Computed values

| Crystal | Symmetry | System | measured | Method | Result |
|---|---|---|---|---|---|
| ordered Sc$_{0.5}$In$_{0.5}$N | #123 | -3% [110] uniaxial strain | - | GGA-PBEsol | unit cell dimension a 3.185 Å; c 4.648 Å; mass per unit volume 6.620 g/cc; average nearest-neighbor distance 2.208 Å; minimum first-shell distance around In 2.208 Å; longest In bond length in the first coordination shell 2.324 Å |
| LaBi2O4Cl | P4/mmm | - | a = 3.955, c = 9.127 Å (X-ray and neutron powder diffraction) | GGA-PBEsol | unit cell dimension a 3.934 Å; c 9.006 Å; mass per unit volume 7.819 g/cc; average nearest-neighbor distance 2.414 Å; minimum first-shell distance around La 2.476 Å; longest La bond length in the first coordination shell 2.476 Å |
| HfTi$_3$C$_3$N | #160 | -1% equibiaxial strain in (0001) | - | GGA-PBEsol | unit cell dimension a 3.059 Å; c 30.18 Å; mass per unit volume 7.579 g/cc; average nearest-neighbor distance 2.150 Å; minimum first-shell distance around Hf 2.199 Å; longest Hf bond length in the first coordination shell 2.228 Å |
| Ti$_2$Nb$_3$CN$_4$ | #71 | +1.2% equibiaxial strain in (010) | - | GGA-PBEsol | unit cell dimension a 3.085 Å; b 4.300 Å; c 15.59 Å; mass per unit volume 7.109 g/cc; average nearest-neighbor distance 2.150 Å; minimum first-shell distance around N 2.152 Å |
| NiVSe$_4$ | #65 | P = 5 GPa | - | LDA | unit cell dimension a 7.809 Å; b 7.965 Å; c 3.428 Å; mass per unit volume 6.629 g/cc; average nearest-neighbor distance 2.324 Å; average of the 6 shortest interatomic distances from the Ni site 2.317 Å |
| ordered InP$_{0.5}$As$_{0.5}$ | #115 | - | - | GGA-PBEsol | unit cell dimension a 4.232 Å; c 5.980 Å; mass per unit volume 5.203 g/cc; average nearest-neighbor distance 2.577 Å |
| HfW$_2$MoN$_4$ | #164 | - | - | r²SCAN | unit cell dimension a 2.886 Å; c 11.59 Å; mass per unit volume 13.87 g/cc; average nearest-neighbor distance 2.197 Å; minimum first-shell distance around Mo 2.197 Å; longest Mo bond length in the first coordination shell 2.197 Å |
| Cd2SeTe | R3m | - | - | GGA-PBE | unit cell dimension a 4.536 Å; c 44.39 Å; mass per unit volume 5.434 g/cc; average nearest-neighbor distance 2.745 Å; minimum first-shell distance around Cd 2.682 Å; longest Cd bond length in the first coordination shell 2.863 Å |